Compound & Symmetry & Case & measured & Theory & Remark & Result \\
\hline
chalcopyrite AgInSe2 & I-42d & +2.4% uniaxial strain along [001] & unstrained AgInSe2 (chalcopyrite, I-42d): band gap 1.24 eV & rMGGAC & doubtful: the run may have ended in a false, metastable or unconverged electronic or spin state & calculated E$_{gap}$ 1.1 eV \\
In$_{3}$GaSb$_{4}$ & No. 166 & - & - & r²SCAN & - & calculated E$_{gap}$ 0.0 eV \\
Ca2Co2O5 & P4/mmm & - & - & GGA-PBEsol & not the ground state; doubtful & formation energy per atom -1.9 eV/atom \\
SrMg$_{2}$Pt & No. 63 & - & - & GGA-PBEsol & - & bulk modulus B$_{0}$ 45 GPa \\
Rh$_{3}$Zn$_{2}$Sb & No. 164 & - & - & PET-MAD-S 1.6 (machine-learned potential) & - & polycrystalline shear modulus in the Voigt-Reuss-Hill approximation 53.75 GPa; modulus of elasticity (Hill average) 145.6 GPa; elastic constant C$_{11}$ 256.4 GPa; elastic constant C$_{12}$ 130.3 GPa; elastic constant C$_{13}$ 119.6 GPa; elastic constant C$_{33}$ 246.7 GPa \\
CeReIn5 & P4/mmm & - & - & TM & - & magnetic moment per atom 0.1 μB per atom \\
YAu$_{2}$Ga$_{2}$ & No. 129 & - & - & GGA-PBEsol & - & formation energy per atom -0.6 eV/atom \\
stannite copper zinc germanium selenide & - & +2% biaxial (100) strain at constant perpendicular cell length & unstrained Cu2ZnGeSe4 (phase not stated): band gap 1.63 eV (direct) & OFR2 & - & calculated E$_{gap}$ 0.0 eV \\
CH$_{3}$F & No. 14 & - & - & HSE06+D3 & - & m$_{e}$* 1.06 m_0 \\
Hf$_{3}$VO$_{8}$ & No. 166 & - & - & HSE & - & calculated E$_{gap}$ 0.0 eV \\
Co4ZnGaN2 & P-6m2 & - & - & HSE & - & D(E) averaged from about 0.2 eV below to about 0.2 eV above E$_{F}$ 0.187 states/eV per atom \\
C$_{6}$H$_{6}$BrN & No. 11 & - & volume 11.43 Å³/atom (120 K, diffraction) & PET-OMat-S+D3(BJ) (machine-learned potential) & - & V/N 11 Å³ per atom \\
MgCdHg$_{4}$S$_{6}$ & No. 8 & uniaxial [100] strain of -0.8% & - & GGA-PBEsol & - & V/N 25 Å³ per atom \\
AgAlSTe & No. 5 & I212121 configuration & - & GGA-PBEsol & - & calculated E$_{gap}$ 1.0 eV \\
LuIn$_{4}$ & No. 11 & - & - & GGA-PBEsol & - & V/N 24 Å³ per atom \\
TaW$_{7}$ & No. 65 & - & - & r²SCAN & - & V/N 16 Å³ per atom \\
Al$_{4}$Ru$_{2}$CoCu & No. 38 & - & - & GGA-PBEsol & - & magnetic moment per atom 0.0 μB per atom \\
CdZn5Se2Te4 & P3m1 & on the lattice of MgZn5Se2Te4 & - & SCAN & - & calculated E$_{g}$ (direct) 0.637 eV \\
GeSi$_{13}$ & No. 8 & uniaxial [010] strain of -0.8% & - & GFN1-xTB (tight binding) & doubtful & m$_{e}$* 0.35 m_0 \\
CrPd$_{9}$Ag$_{2}$ & No. 123 & antiferromagnetic order between adjacent (110) planes & - & GGA-PBEsol & - & calculated E$_{gap}$ 0.0 eV \\
W$_{3}$MoO$_{12}$ & No. 107 & (110)-plane biaxial strain: -2% & - & PET-MAD-S 1.6 (machine-learned potential) & - & elastic strain energy 7.157 meV per atom; mean biaxial stress (tension positive) -4.221 GPa \\
RbYIn$_{2}$I$_{6}$ & No. 146 & - & - & HLE17 & - & calculated E$_{gap}$ 2.9 eV \\
In$_{4}$O$_{3}$ & No. 139 & - & - & MACE-MPA-0 (machine-learned potential) & - & V/N 17 Å³ per atom \\
LiGaS$_{2}$ (lithium thiogallate) & No. 122 & - & LiGaS2 (Pna21): volume 19.90 Å³/atom (diffraction) & DFT-LDA & - & V/N 19 Å³ per atom \\
Ti$_{2}$Ru$_{7}$ & No. 69 & - & - & r2SCAN+rVV10 & - & V/N 14 Å³ per atom \\
Ag$_{2}$CdSiO$_{4}$ & No. 82 & - & - & HSE & doubtful: it includes the strain energy of another functional's geometry & formation energy per atom -1.4 eV/atom \\
Ca$_{2}$MnS$_{3}$ & No. 12 & - & - & r²SCAN & doubtful: it includes the strain energy of another functional's geometry & formation energy per atom -2.0 eV/atom \\
magnetite (iron(II,III) oxide) & No. 227 & under uniaxial strain of +2% in the [110] direction, other dimensions fixed & unstrained Fe3O4 (Fd-3m): ordered moment 3.82 μB (for Fe, A site, polarized neutron diffraction) & r²SCAN & - & D(E) averaged from about 0.4 eV below to about 0.4 eV above E$_{F}$ 0.425 states/eV per atom; spin polarization near the Fermi level -65.66 %; maximum local spin moment 3.843 μ_B; elastic strain energy 0.055 meV per atom; applied uniaxial stress (σ > 0 for tension) 4.083 GPa \\
Sr$_{2}$CuNiO$_{3}$Se & No. 129 & - & - & MACE-MPA-0 (machine-learned potential) & - & minimum optical phonon frequency ω$_{min}$ at the Γ point (imaginary modes negative) 31.97 cm^-1 \\
PdSiS & No. 29 & - & - & r²SCAN & - & bulk modulus B$_{0}$ 126 GPa \\
SrYF$_{5}$ & No. 71 & - & - & GGA-PBEsol & - & V/N 19 Å³ per atom \\
Fe6AlGe & P-6m2 & spins alternating (0001) planes & - & r²SCAN & - & magnetic moment per atom 0.1 μB per atom \\